Calculated properties

compound, symmetry, functional, result, lab value
chalcopyrite AlAgSe2, No. 122, DFT-r2SCAN, theoretical E_g (direct) 1.79 eV, band gap 2.55 eV
rock-salt ScS, -, DFT (LDA), bulk modulus B_0 120 GPa, -
ferroelectric CsH2AsO4, -, derived from the RPA on the volume (on r2SCAN's orbitals), mass density ρ within the random phase approximation (RPA) 3.512 g/cc, CsH2AsO4 (I-42d): density 3.53 g/cm³ (single crystal)
CrO2, No. 62, DFT-r2SCAN, mass per unit volume 4.50 g/cc; E_compound − E_competing phases 71 meV/atom; energy of cohesion 5.16 eV atom⁻¹, "CrO2 (P42/mnm): density 4.8 g/cm³ (powder), cohesive energy 5.16 eV per atom"
FeCo3, P-6m2, DFT-r2SCAN, magnetization M 2.0 Bohr magnetons per atom, -
Cu2YO4, No. 15, spin-polarised G₀W₀@HSE06, energy of the lowest unoccupied d state relative to the CBM (G0W0 on HSE06) 0.00 eV, -
CoLuGe, No. 62, DFT-r2SCAN, E_form -0.6 eV atom⁻¹, -
PdMnGe, No. 189, DFT-r2SCAN, highest magnetic moment on any atom 3.92 μB; volume magnetization μ_0M 0.92 T; abs((N_↑ − N_↓)/(N_↑ + N_↓)) at E_F 0.00 %; energy change from FM to the most stable non-FM ordering 9 meV per magnetic atom, "saturation moment per atom 1.167 μB (powder, 6 K, saturation magnetization)"